DFT-PBE predicts that orthorhombic KBaInP₂ in Cmc2₁, #36 has a ρ_calc of 3.70 g cm⁻³ and an atomization energy per atom of 3.04 eV per atom.
DFT-PBE predicts that hexagonal Ti₂CP in P6₃/mmc, #194 has a net magnetic moment μ of 0.00 μB/atom.
DFT-r2SCAN predicts that cubic Ti₄Fe₃Co₉ in Pm-3m, #221 has a ρ_calc of 7.53 g cm⁻³, an energy relative to the most stable decomposition products of 13 meV per atom, an atomization energy per atom of 4.98 eV per atom and a density of states at the Fermi energy of 0.39 per eV per atom.
DFT-r2SCAN gives trigonal RbAg₂FeV₂O₈ in P-3, #147 a computed E_gap of 1.69 eV.
DFT-r2SCAN predicts that Hf8Ni2Al9 in P-6m2 has a net magnetic moment μ of 0.00 μB/atom.
DFT-r2SCAN gives YbSnO3 in R-3 a ΔHf of -2.44 eV per atom.
DFT-PBE gives orthorhombic BeB₄ in Cmc2₁, #36 a bulk modulus K of 221 GPa.
In experiments on Cu2CdSnTe4 (I-42m), the density is 6.1318 g/cm³ (tetragonal, calculated from lattice parameters, X-ray diffraction). r²SCAN+rVV10 gives Cu2CdSnTe4 in I-42m a ρ_calc of 6.07 g cm⁻³, an energy relative to the most stable decomposition products of 12 meV per atom and an atomization energy per atom of 3.13 eV per atom.
DFT-r2SCAN gives monoclinic Na₃AgC₄ in C2/m, #12 a mean atomic volume of 18.1 Å^3/atom.
In experiments on Mg2P2Se6 (R-3), the volume is 23.91 Å³/atom (diffraction). HSE06+D3 gives rhombohedral Mg₂P₂Se₆ in R-3, #148 a mean atomic volume of 22.4 Å^3/atom.
DFT-r2SCAN gives cubic LaAg₄F₁₂ in Im-3, #204 a mean atomic volume of 17.2 Å^3/atom.
r²SCAN+rVV10 gives 2H-AlP a mean atomic volume of 20.5 Å^3/atom.
DFT-r2SCAN gives hexagonal NaCuSe in P6₃/mmc, #194 a ΔHf of -0.74 eV per atom.
DFT (LDA) predicts that Li7Rh in Pmna (compare: mixture) has a LDA equilibrium volume of 14.72 Å^3/atom and a formation energy in the local density approximation of -0.023 eV per atom.
DFT-r2SCAN gives tetragonal PbAu₂O₄ in I4₁/a, #88 a ΔHf of -0.59 eV per atom.
r²SCAN+rVV10 predicts that hexagonal CsYI₃ in P6₃/mmc, #194 (remark: the crystal is unstable) has a ΔE for I(s) release of 1.83 eV per atom.